Simulation summary

RPBE predicts that β-GaAlO₃ (+1.2% biaxial strain in the (010) plane) has a volume of 10.9 Å³/atom.
Stillinger-Weber (force field) predicts that Zn₄S₃Se (space group Pm) (-0.75% uniaxial strain along [001]) has a volume of 20.7 Å³/atom.
GGA-PBE predicts that Ru₂Co₂NiSi₁₀ (space group R3m) (-0.75% uniaxial strain along [0001]) has a volume of 13.8 Å³/atom.
LDA predicts that In₂AlAsSb₂ (space group Imm2) (+3.6% biaxial strain in the (100) plane) has a volume of 30.8 Å³/atom.
GGA-PBE predicts that GeSiO₄ (space group P2/c) has a volume of 8.7 Å³/atom.
MACE-MPA-0 (machine-learned potential) gives BaSrTi₂O₆ (space group Cm) (-1.5% biaxial strain in the (001) plane) a volume of 12.8 Å³/atom.
GGA-PBE predicts that PbMgTa2N4 (space group I-4m2) has a volume of 12.1 Å³/atom.
GGA-PBEsol gives CoNiSe₂ (space group P-3m1) (-1% biaxial strain in the (0001) plane) a volume of 14.2 Å³/atom.
Experimentally, HgTe (F-43m) has a volume of 34.01 Å³/atom (diffraction). CHGNet 0.3.0 (machine-learned potential) predicts that HgTe (space group F-43m) has a volume of 36.9 Å³/atom.
GGA-PBEsol predicts that SnSi₆C₇ (space group R3m) has a volume of 11.1 Å³/atom.
PET-OMAD-S (machine-learned potential) predicts that TiHfSiGe (space group Pmmm) has a volume of 16.4 Å³/atom.
In experiments on VCoSi (Pnma), the volume is 12.23 Å³/atom (293 K, diffraction). rSCAN gives VCoSi (space group F-43m) a volume of 13.0 Å³/atom.
GGA-PBEsol predicts that In3Al3N4P2 (space group P3m1) has a volume of 16.0 Å³/atom.
GGA-PBEsol gives ZrNbMo2N4 (space group P2/m) (-1.5% biaxial strain in the (001) plane) a volume of 10.3 Å³/atom.
PET-OMat-S (machine-learned potential) predicts that SmLaSb₂Te₂ (space group P4mm) (+0.75% biaxial strain in the (100) plane) has a volume of 30.7 Å³/atom.
PET-OMat-S (machine-learned potential) gives HfTaSi4 (space group F222) a volume of 15.4 Å³/atom.
PET-OMAD-S (machine-learned potential) predicts that AuScZn2 (space group Fm-3m) has a volume of 15.7 Å³/atom.
GGA-PBEsol predicts that Pb₂GaVO₆ (space group P4/mmm) (at 4 GPa) has a volume of 11.7 Å³/atom.
PBE+D3 gives LiAgB₂ (space group P-6m2) (at 6 GPa) a volume of 10.6 Å³/atom.
LDA predicts that CuZnO2 (space group P4mm) has a volume of 11.0 Å³/atom.
In the lab, unstrained Sn (Fd-3m) shows a volume of 34.19 Å³/atom (diffraction). GGA-PBEsol predicts that α-Sn (+1% biaxial strain in the (001) plane) has a volume of 35.0 Å³/atom.
r²SCAN gives Zn₃Bi₂ (space group Pn-3m) a volume of 27.3 Å³/atom.
SevenNet-l3i5 (machine-learned potential) predicts that InGaAl₄P₆ (space group C222) (-0.75% uniaxial strain along [010]) has a volume of 21.6 Å³/atom.
r²SCAN predicts that B2 ZrCu (+0.75% biaxial strain in the (001) plane) has a volume of 17.3 Å³/atom.
Measurements on Mo (Im-3m) at ambient pressure find a volume of 15.58 Å³/atom (diffraction). LAK predicts that bcc Mo (at 3 GPa) has a volume of 16.2 Å³/atom.
GGA-PBEsol predicts that PbSi₇C₄Ge₄ (space group P3m1) (at 7.5 GPa) has a volume of 14.3 Å³/atom.
GGA-PBEsol predicts that Ti₂CSi (space group R-3m) has a volume of 12.8 Å³/atom.
GGA-PBEsol gives YZrFe₄ (space group F-43m) a volume of 14.6 Å³/atom.
GGA-PBEsol gives Sc₂TaNbO₈ (space group I-4) (-3% biaxial strain in the (001) plane) a volume of 10.3 Å³/atom.
PET-OMat-S (machine-learned potential) gives Na₂LaBiSb (space group P4/nmm) a volume of 31.1 Å³/atom.
r²SCAN gives In₃Al₃N₅P (space group P3m1) (+1.5% biaxial strain in the (0001) plane) a volume of 14.7 Å³/atom.
GGA-PBEsol gives NaAuCl₂ (space group Amm2) a volume of 21.6 Å³/atom.